Calculated properties

Crystal; Symmetry; Method; Remark; Volume per atom [Å³/atom]; expt.
cubic V4GaSe8; -; vdW-DF3-opt2; -; 20.0; volume 20.02 Å³/atom (diffraction)
δ-PbCsI3; -; optB88-vdW; -; 45.0; volume 44.39 Å³/atom (293 K, diffraction)
L12 Pd3Fe; Pm-3m; revTPSS; -; 14.1; -
A15 AuZr3; -; r2SCANh; -; 20.9; volume 20.64 Å³/atom (diffraction)
CsCl-type IrSc; -; r2SCAN0; -; 16.4; volume 16.48 Å³/atom (diffraction)
AlI3; P21/c; PET-OMat (a learned potential that was trained on PBE), at its own relaxed structure and not DFT's; -; 54.8; volume 41.17 Å³/atom (diffraction)
Th3P4-type La3S4; -; optB86b-vdW; -; 23.4; volume 23.52 Å³/atom (diffraction)
Ga5Dy3O12; Ia-3d; r2SCAN+rVV10; -; 11.4; volume 11.65 Å³/atom (300 K, diffraction)
α-CaSiN2; -; rVV10; -; 12.4; volume 12.11 Å³/atom (150 K, diffraction)
B11 ZrAg; P4/nmm; vdW-DF2; -; 21.9; volume 19.85 Å³/atom (diffraction)
fluorite-type LuH2; Fm-3m; vdW-DF-cx; -; 10.2; volume 10.62 Å³/atom (diffraction)
cotunnite-type PbBr2; -; r2SCAN-L; -; 31.4; volume 30.34 Å³/atom (diffraction)
ZnCs2Ge3Te8; P2_12_12_1; MS2; -; 37.1; volume 35.86 Å³/atom (293 K, diffraction)
hexagonal Pr2O3; -; r2SCANh; -; 15.9; Pr2O3 (P321): volume 15.40 Å³/atom (diffraction)
ScCo2; Fd-3m; r²SCAN; -; 13.6; volume 13.63 Å³/atom (diffraction)
AlNa3F6; P2_1/c; MACE-MPA-0 (a learned potential that was trained on PBE), at its own relaxed structure and not DFT's; -; 12.3; volume 11.74 Å³/atom (diffraction)
β-Cs2SO4; -; HSE06+D3; -; 19.6; volume 20.13 Å³/atom (diffraction)
orthorhombic PtSi; Pnma; rVV10; -; 15.9; volume 14.95 Å³/atom (diffraction)
211 MAX phase AlTi2C; -; BLYP; -; 14.4; -
C14 Laves phase Fe2Ta; -; revPBE; -; 13.2; -
V4Ba2Te3O18; C2/c; HSE; -; 15.7; volume 15.09 Å³/atom (293 K, diffraction)
K2Si4O9 wadeite; -; MACE-MPA-0 (a learned potential that was trained on PBE), at its own relaxed structure and not DFT's; -; 12.4; volume 12.00 Å³/atom (diffraction)
β-BeI2; -; RPBE; it relaxed far from the starting structure; 44.4; volume 33.01 Å³/atom (diffraction)
InBiBa2S5; Cmc2_1; BEEF-vdW; -; 28.6; volume 27.36 Å³/atom (293 K, diffraction)